[optB88-vdW] Ca₃PIBr₂ (space group P4/mmm, tetragonal): computed min. direct gap = 1.392 eV
[PBEsol+D3(BJ)] SrCO3 (space group R3m): computed min. direct gap = 4.665 eV
[HSEsol] MgHgO₂ (space group R3̄m, rhombohedral), at 8 gigapascals: computed min. direct gap = 3.426 eV
[HSE12s] Ge₅SSe₂Te₂ (space group Cm, monoclinic): computed min. direct gap = 0.774 eV
[DSH] chalcostibite copper antimony disulfide: computed min. direct gap = 1.850 eV; vs experimental value: smallest direct gap 1.45 eV (powder, diffuse reflectance)
[rev-vdW-DF2] ScIn₂AlN₄ (space group R3m, rhombohedral): computed min. direct gap = 1.722 eV
[DFT-PBEsol] PtPbF₆ (space group R3̄, rhombohedral), using the NiPbF₆ cell parameters: computed min. direct gap = 2.467 eV
[GW (G₀W₀@PBEsol)] antimony trifluoride (space group Ama2, orthorhombic), at 1 gigapascals: computed min. direct gap = 7.263 eV
[DD-r2SCANH] TlAuI₂ (space group C2/m, monoclinic), uniaxial [001] strain of +1%: computed min. direct gap = 3.530 eV
[DFT-r2SCAN] Cd₂Zn₂Se₃Te (space group Cm, monoclinic): computed min. direct gap = 1.230 eV
[RS-DDH] MgHgSe₂ (space group P4̄m2, tetragonal), +3.6% isotropic strain within the (001) plane: computed min. direct gap = 1.320 eV
[DFT-HSE06] cesium silver bismuth bromide (space group Fm3̄m, cubic), +1.5% isotropic strain within the (001) plane: computed min. direct gap = 3.251 eV, strain-induced change in total energy = 1.494 meV/atom, average in-plane stress (tensile positive) = 0.427 GPa; vs experimental value: Cs2AgBiBr6 (Fm-3m): smallest direct gap 2.5 eV (film, optical absorption)
[HSEsol] PbZnS₂ (space group Pmn2₁, orthorhombic), at 4 gigapascals: computed min. direct gap = 2.137 eV
[DFT-HSE06] Pb₃MgSnTe₅ (space group R3m, rhombohedral): computed min. direct gap = 0.949 eV
[DFT-HSE06] wurtzite zinc telluride (space group P6₃mc, hexagonal), +2.4% isotropic strain within the (0001) plane: computed min. direct gap = 2.066 eV; vs experimental value: ZnTe (P63mc): band gap 2.3 eV (nanostructure, micro-photoluminescence of single nanowires at room temperature)
[DFT-HSE06] Sn₄SSeTe₂ (space group R3m, rhombohedral): computed min. direct gap = 0.392 eV
[GW (G₀W₀@r2SCAN)] KrH₂ (space group P4₂/mnm, tetragonal): computed min. direct gap = 13.36 eV
[DFT (LDA)] zirconium molybdate (space group C2/m, monoclinic): computed min. direct gap = 3.068 eV
[DD-RSH-CAM] MgZn₄Te₂Se₃ (space group P1, triclinic): computed min. direct gap = 2.764 eV
[rev-vdW-DF2] CdMg7S5Se3 (space group P3m1): computed min. direct gap = 2.214 eV
[DFT (LDA)] NaCaAsO₄ (space group I4̄, tetragonal): computed min. direct gap = 3.588 eV
[DFT-HSE06] NaCd₂InSe₃S (space group Cm, monoclinic): computed min. direct gap = 2.024 eV
[rev-vdW-DF2] ZnGeSe2 (space group P3m1): computed min. direct gap = 1.327 eV
[evGW0@r2SCAN] In₄Al₃PAs₆ (space group R3m, rhombohedral): computed min. direct gap = 1.279 eV
[DFT-HSE06] Ag2ZnCl4 (space group I-4): computed min. direct gap = 3.846 eV
[DFT-r2SCAN] In₂CH₂ (space group P3̄m1, trigonal): computed min. direct gap = 1.244 eV
[DFT-HSE06] zinc-blende CdSe (space group F-43m), +2.4% biaxial strain in the (110) plane: computed min. direct gap = 1.294 eV; vs experimental value: unstrained CdSe (sphalerite, F-43m): band gap 1.7 eV (300 K, direct)
[evGW0@r2SCAN] LiCa₂PSe (space group P4/mmm, tetragonal): computed min. direct gap = 2.775 eV
[DFT-HSE06] InAlSb₂ (space group P3m1, trigonal), -1.5% isotropic strain within the (0001) plane: computed min. direct gap = 1.093 eV
[DFT-HSE06] YCuSe₂ (space group R3̄m, rhombohedral): computed min. direct gap = 3.404 eV
[DFT (LDA)] chalcopyrite cadmium silicon arsenide: computed min. direct gap = 0.415 eV; vs experimental value: band gap 1.6 eV (chalcopyrite, 298 K)
[HSE12] Sc₂Se₂Te (space group Immm, orthorhombic), +1.5% biaxial strain in (100), no Poisson relaxation: computed min. direct gap = 2.456 eV